Formula  Space group  Case  Method  Remark  Result  measured
OsAl  Pm-3m, cubic  -  PET-OMAD-S (machine-learned potential)  -  shear modulus (Hill average) 112.5 GPa; Young's modulus (Hill average) 291.3 GPa; elastic constant C11 337.2 GPa; elastic constant C12 186.5 GPa; elastic constant C44 147.1 GPa; Poisson's ratio (Hill average) 0.295  -
RuRh  R-3m, rhombohedral  -  DFT (PBE)  -  resistivity times mean free path, ρλ (in the basal plane) 3.832 10⁻¹⁶ Ω m²; resistivity times mean free path, ρλ (along c) 4.748 10⁻¹⁶ Ω m²  -
AgInTe2  I-42d  -  DFT (PBEsol)  doubtful: the gap is so narrow that the bands may be crossed or inverted  calculated band gap 0.1 eV  band gap 0.96 eV (chalcopyrite)
wurtzite ZnO  P63mc  -1% uniaxial strain along [0001]  PET-OMAD-S+D3(BJ) (machine-learned potential)  -  mean lattice thermal conductivity at 300 K 41.35 W/(m K); lattice thermal conductivity across the c axis at 300 K 38.72 W/(m K); lattice thermal conductivity along the c axis at 300 K 46.62 W/(m K); mean lattice thermal conductivity at 300 K with a single isotope of each element 45.92 W/(m K)  unstrained ZnO (P63mc): thermal conductivity 0.6 W/(cm K), thermal conductivity 54 W/(m K) (single crystal, along c, 300 K); unstrained ZnO (wurtzite, P63mc): thermal conductivity 60 W/(m K) (in the basal plane)
Pt2Si  I4/mmm, tetragonal  +1.12% shear strain between [100] and [001]  DFT (PBEsol)  -  calculated band gap 0.0 eV  -
rutile ZnF2  P42/mnm, tetragonal  -  DFT (LDA)  -  volume 11 Å³/atom  volume 11.56 Å³/atom (293 K, diffraction)
wurtzite CdSe  -  -  PBE+D3(BJ)  -  hole mass (harmonic mean over directions) 0.194 m_e  hole mass 0.6 m_e (density-of-states)
L12 MgAg3  Pm-3m, cubic  -1.6% biaxial strain in the (001) plane  WC  doubtful  energy relative to the unstrained cell 1.419 meV/atom  -
CdTe  -  -  DFT (PBEsol)  -  volume 34 Å³/atom  volume 34.01 Å³/atom (diffraction)
CdZnSe2  R3m  on the lattice of MgZnSe2  DFT (PBEsol)  -  mean distance to the nearest neighbour 2.459 Å; mean distance from the Cd site to its 4 nearest neighbours 2.573 Å  -
ScNi  Pm-3m, cubic  at 12 GPa  PET-OMAD-S (machine-learned potential)  -  bulk modulus 158 GPa  -
wurtzite ZnS  P63mc  -3% biaxial strain in the (11-20) plane, other dimensions held  Stillinger-Weber (force field)  -  energy relative to the unstrained cell 27.62 meV/atom; mean in-plane stress, positive in tension -9.185 GPa  -
FeB-type TiB  -  -  DFT (PBEsol)  -  bulk modulus 218 GPa  -
MgAgSb  F-43m, cubic  -  DFT (LDA)  -  density of states within about 0.4 eV of the Fermi level 0.163 states/eV per atom  -
scheelite-type HfSiO4  I41/a  -  DFT (PBEsol)  -  calculated band gap 4.9 eV  HfSiO4 (amorphous): band gap 6.0 eV
TiRh3  Pm-3m, cubic  -  SCAN  -  energy of formation -0.7 eV/atom  -
berndtite (SnS2)  P-3m1, trigonal  -1.6% biaxial strain in the (0001) plane  DFT (LDA)  -  calculated smallest direct gap 1.704 eV  unstrained SnS2 (CdI2 type, P-3m1): smallest direct gap 2.88 eV (single crystal, forbidden direct transitions, optical absorption)
Heusler ZrNi2Ga  Fm-3m, cubic  -  DFT (LDA)  -  density of states within about 0.2 eV of the Fermi level 0.769 states/eV per atom; mean Fermi velocity 3.404 10⁵ m/s  -
Nb2CAs MAX phase  -  -  DFT (PBEsol)  -  density of states within about 0.2 eV of the Fermi level 0.361 states/eV per atom; shear modulus (Hill average) 132.5 GPa; Young's modulus (Hill average) 331.9 GPa; elastic constant C11 359.5 GPa; elastic constant C12 116.1 GPa; elastic constant C13 176.1 GPa  -
wurtzite AlN  P63mc  +1.2% biaxial strain in the (0001) plane  DFT (PBEsol)  -  energy relative to the unstrained cell 3.774 meV/atom; mean in-plane stress, positive in tension 5.130 GPa  -
RuNiGe2  P4/mmm  -  PET-OMat-S (machine-learned potential)  -  bulk modulus 164 GPa  -
GaAs  -  +3% uniaxial strain along [001]  DFT (PBEsol)  -  energy relative to the unstrained cell 5.037 meV/atom; uniaxial stress, positive in tension 2.429 GPa  -
Ti2RuAl  P4/mmm  -  DFT (LDA)  -  volume 14 Å³/atom  -
AlB2-type NbB2  -  +2% biaxial strain in the (11-20) plane, other dimensions held  DFT (PBEsol)  -  mean distance to the nearest neighbour 2.017 Å; shortest distance from Nb to its first shell of neighbours 2.458 Å; longest distance from Nb to its first shell of neighbours 2.477 Å  -
fcc Ir  Fm-3m  +3% biaxial strain in the (001) plane, other dimensions held  DFT (PBEsol)  -  density of states within about 0.2 eV of the Fermi level 0.994 states/eV per atom; mean Fermi velocity 7.397 10⁵ m/s; Drude plasma energy (mean over directions) 10.15 eV; Drude plasma energy (in the basal plane) 10.21 eV; Drude plasma energy (along c) 10.03 eV; resistivity times mean free path, ρλ (mean over directions) 3.802 10⁻¹⁶ Ω m²  Ir (Fm-3m): product of resistivity and mean free path 3.8 10⁻¹⁶ Ω m² (film, 295 K, by Fuchs' model, Fuchs-Sondheimer fit of resistivity against thickness)
hexagonal TiB2  -  -  DFT (PBEsol)  -  density of states within about 0.2 eV of the Fermi level 0.128 states/eV per atom; Drude plasma energy (mean over directions) 3.659 eV; Drude plasma energy (in the basal plane) 3.769 eV; Drude plasma energy (along c) 3.428 eV; resistivity times mean free path, ρλ (mean over directions) 22.27 10⁻¹⁶ Ω m²; resistivity times mean free path, ρλ (in the basal plane) 20.37 10⁻¹⁶ Ω m²  -
rutile IrO2  -  -1.2% biaxial strain in the (001) plane  DFT (PBE)  -  density of states within about 0.2 eV of the Fermi level 0.466 states/eV per atom  -
beta-Sn  -  -  PBE+D3(BJ)  -  lowest optical phonon at the zone centre (negative if imaginary) 42.92 cm⁻¹  -
rock-salt SrSe  -  -  GW (G₀W₀@LDA)  -  calculated smallest direct gap 3.957 eV  smallest direct gap 4.47 eV (NaCl type, single crystal, 2 K, direct gap at X point)
Al2CGe  P63/mmc, hexagonal  -  MACE-MPA-0 (machine-learned potential)  -  energy of formation 0.0 eV/atom  -
rock-salt BaS  -  -1.6% biaxial strain in the (110) plane  hybrid DFT (HSE06)  -  calculated smallest direct gap 3.167 eV  unstrained BaS (NaCl type, Fm-3m): smallest direct gap 3.94 eV (single crystal, 2 K, direct gap at X point)
AlB2P2As  I-4m2, tetragonal  -  DFT (PBE)  -  volume 15 Å³/atom  -